DFT results

With HLE17, we obtain for MoRe2Te6 (space group C2/m, monoclinic) (at 2 GPa) an electronic density of states near the Fermi level (within about 0.2 eV) of 0.641 states/eV per atom.
With AM05, we obtain for AgZnIn2 (space group R-3m) an electronic density of states near the Fermi level (within about 0.2 eV) of 0.318 states/eV per atom.
With r²SCAN, we obtain for IrN (space group F-43m) an electronic density of states near the Fermi level (within about 0.2 eV) of 0.605 states/eV per atom and an average vF of 5.769 10⁵ m/s.
Calculations on ScP (space group Fm-3m) (on the lattice of GaP) with LDA+SOC yield an electronic density of states near the Fermi level (within about 0.2 eV) of 0.137 states/eV per atom.
With HSE, we obtain for RuSeTeTi6 (space group P-6, hexagonal) an electronic density of states near the Fermi level (within about 0.2 eV) of 0.560 states/eV per atom.
With TPSS, we obtain for VRh2Ga (space group I4/mmm) an electronic density of states near the Fermi level (within about 0.2 eV) of 0.806 states/eV per atom, an average vF of 2.496 10⁵ m/s, a spin polarization near EF of 50.74 % and a maximum spin magnetic moment on a single atom of 0.378 Bohr magnetons.
With r²SCAN, we obtain for In3Ni4Pd3 (space group P2/m, monoclinic) an electronic density of states near the Fermi level (within about 0.2 eV) of 0.741 states/eV per atom, an arithmetic mean of the Voigt and Reuss shear moduli of 32.89 GPa, a Hill-averaged Young's modulus of 91.14 GPa, a Poisson's ratio νH in the Hill approximation of 0.386, a vL (polycrystal) of 4.331 km/s and a transverse sound velocity vt of the polycrystalline aggregate of 1.868 km/s.
With HISS+SOC, we obtain for IrSi2V5 (space group P-4m2, tetragonal) an electronic density of states near the Fermi level (within about 0.2 eV) of 0.467 states/eV per atom.
With DFT-LDA, we obtain for FeHf2In (space group P4/mmm, tetragonal) an electronic density of states near the Fermi level (within about 0.2 eV) of 0.934 states/eV per atom, an average vF of 2.640 10⁵ m/s and a maximum spin magnetic moment on a single atom of 0.000 Bohr magnetons.
With r²SCAN, we obtain for CuF6Mo (space group R-3, rhombohedral) an electronic density of states near the Fermi level (within about 0.2 eV) of 0.512 states/eV per atom, a spin polarization near EF of 100 % and a maximum spin magnetic moment on a single atom of 1.309 Bohr magnetons.
Calculations on CrOs3 (space group Pmmn, orthorhombic) with MS-B86bl yield an electronic density of states near the Fermi level (within about 0.2 eV) of 0.758 states/eV per atom.
With LAK, we obtain for Al3BN2P2 (space group P3m1, trigonal) an electronic density of states near the Fermi level (within about 0.2 eV) of 0.018 states/eV per atom.
Calculations on Ge3SSe4Te (space group P3m1, trigonal) with HSE06+D3(BJ) yield an electronic density of states near the Fermi level (within about 0.2 eV) of 0.179 states/eV per atom.
With rMGGAC, we obtain for BCCu2In2Rh4 (space group I4/mmm, tetragonal) an electronic density of states near the Fermi level (within about 0.2 eV) of 0.311 states/eV per atom.
With GGA-PBEsol, we obtain for ordered Si2.5Ge1.5C (space group Cm, monoclinic) (at 3 GPa) an electronic density of states near the Fermi level (within about 0.2 eV) of 0.082 states/eV per atom.
Calculations on URuGa5 (space group P4/mmm) with HSEsol (remark: not the ground state) yield an electronic density of states near the Fermi level (within about 0.2 eV) of 0.364 states/eV per atom, a spin polarization near EF of 5.34 % and a maximum spin magnetic moment on a single atom of 2.008 Bohr magnetons.
Calculations on body-centered tetragonal In with r²SCAN yield an electronic density of states near the Fermi level (within about 0.2 eV) of 0.444 states/eV per atom, an average vF of 15.57 10⁵ m/s, a C11 of 38.22 GPa, a C12 of 48.48 GPa, a C13 of 42.67 GPa and a C33 of 39.98 GPa. Experiment gives In (I4/mmm) a C11 of 45.35 GPa (bct, single crystal, 300 K), a C12 of 38.7 GPa (single crystal, extrapolated to 0 K, normal state), a C13 of 41.51 GPa (bct, single crystal, 300 K) and a C33 of 45.15 GPa (tetragonal, single crystal, 300 K, adiabatic).
Calculations on CoCu7 (space group P-6m2) (on the lattice of Cu7Ag) with OFR2 yield an electronic density of states near the Fermi level (within about 0.2 eV) of 0.489 states/eV per atom, a spin polarization near EF of -27.63 % and a maximum spin magnetic moment on a single atom of 1.571 Bohr magnetons.
Calculations on Ag8Zr (space group I4/mmm, tetragonal) with PBEsol+SOC yield an electronic density of states near the Fermi level (within about 0.2 eV) of 0.644 states/eV per atom.
With r²SCAN, we obtain for Co3MoSi4 (space group R3, rhombohedral) (+3% biaxial strain in the (10-10) plane, other dimensions held) an electronic density of states near the Fermi level (within about 0.2 eV) of 0.709 states/eV per atom and an average in-plane normal stress (+ tensile, − compressive) of 12.29 GPa.
With MS1, we obtain for AlNbW6 (space group R-3m, rhombohedral) an electronic density of states near the Fermi level (within about 0.2 eV) of 0.607 states/eV per atom.
With BEEF-vdW, we obtain for GeLaMn (space group P4/nmm, tetragonal) (+2% uniaxial strain along [001]) an electronic density of states near the Fermi level (within about 0.2 eV) of 0.838 states/eV per atom, a spin polarization near EF of -68.76 %, a maximum spin magnetic moment on a single atom of 2.226 Bohr magnetons, a ΔE vs. the undeformed cell of 0.618 meV/atom and a uniaxial normal stress (compression negative) of 0.554 GPa. When unstrained GeLaMn (P4/nmm) is measured, the ordered moment is 2.41 μB (for Mn, 280 K, neutron powder diffraction).
With AM05, we obtain for CoCu2Sn (space group F-43m, cubic) an electronic density of states near the Fermi level (within about 0.2 eV) of 0.702 states/eV per atom and an average vF of 4.594 10⁵ m/s.
Calculations on HfS2SnTe2 (space group P-3m1, trigonal) (+2% biaxial strain in the (0001) plane) with r²SCAN-L yield an electronic density of states near the Fermi level (within about 0.2 eV) of 0.161 states/eV per atom.